{"compound": "MgZn2-type KNa2", "method": "PET-OMAD-S (machine-learned potential)", "volume [Å³/atom]": 46.7, "experimental value": "volume = 49.76 Å³/atom (diffraction)"}